First-principles data

## orthorhombic Au2MnZrSe4 (space group Fmm2)
r²SCAN results
total magnetic moment per atom: 0.00 μB/atom

## orthorhombic Cs2VI3F (space group Immm), ε_[010] = +2%, uniaxial
r²SCAN results
highest spin magnetic moment among all atomic sites: 2.454 μB
E_strained − E_unstrained: 1.667 meV/atom
uniaxial stress σ (positive in tension): 0.702 GPa

## hexagonal Mo3Ru2Ni (space group P-6m2)
SevenNet-0 (machine-learned potential) results
frequency of the lowest Γ-point optical mode (negative values denote imaginary frequencies): 41.39 cm^-1

## orthorhombic magnesium silicon arsenide (space group Pna2_1)
HSE06 results
calculated direct gap E_g,dir: 2.315 eV
expt.: MgSiAs2 (I-42d): optical gap = 1.83 eV (at an unstated temperature)

## In4B2N4AsP (space group Cm), on the lattice of Ga4B2N4AsP
r²SCAN results
average distance from each atom to its closest neighbor: 1.750 Å
average of the 3 shortest interatomic distances from the In site: 2.051 Å

## orthorhombic ZrRuNiZn (space group Pmmm)
r²SCAN results
formation energy per atom: -0.42 eV atom⁻¹

## tetragonal LiCdPO4 (space group I-4)
MACE-MPA-0+D3(BJ) (machine-learned potential) results
formation energy per atom: -2.23 eV atom⁻¹

## monoclinic RbAgAu2Se2 (space group C2/m), keeping the CsAgAu2Se2 lattice
r²SCAN+D3(BJ)-ATM results
calculated direct gap E_g,dir: 2.222 eV

## 8H-carborundum (space group P6_3mc), +1% (0001) biaxial strain
r²SCAN results
V/N: 10.5 Å³/atom
expt.: unstrained SiC (8-layer polytype, P63mc): volume = 10.34 Å³/atom (diffraction)

## trigonal CsMgSbBr6 (space group P312)
PBEsol results
remark: without LO-TO splitting
highest Γ-point phonon frequency: 250 cm^-1

## hexagonal chromium disilicide, -3% (0001) biaxial strain, out-of-plane dimension fixed
PET-MAD-S 1.6 (machine-learned potential) results
frequency of the lowest Γ-point optical mode (negative values denote imaginary frequencies): 216.5 cm^-1

## trigonal MgZrTeO6 (space group P312), +1% (11-20) biaxial strain
r²SCAN results
V/N: 12.2 Å³/atom

## orthorhombic caesium iodate (space group Pmn2_1)
PET-OMat-S (machine-learned potential) results
remark: without LO-TO splitting
highest Γ-point phonon frequency: 762 cm^-1

## rhombohedral BaAgBr6 (space group R-3m)
PBEsol results
c33: 54.27 GPa
c44: 18.89 GPa
VRH Poisson's ratio: 0.328
aggregate compressional wave velocity V_P: 2.550 km/s
aggregate shear-wave velocity V_S: 1.291 km/s
Debye temperature from elastic wave velocities: 138.2 K

## orthorhombic Sr2MgSe3 (space group Immm)
r²SCAN results
unit cell dimension a: 4.217 Å
unit cell dimension b: 6.139 Å
c-axis length: 12.74 Å
density ρ: 4.396 g cm⁻³
average distance from each atom to its closest neighbor: 2.919 Å
mean separation ⟨d⟩ between strontium and its 6 closest neighbors: 3.079 Å

## Rb2IBrF2 (space group Cmcm)
HISS results
aggregate compressional wave velocity V_P: 2.438 km/s
aggregate shear-wave velocity V_S: 1.195 km/s
Debye temperature from elastic wave velocities: 130.2 K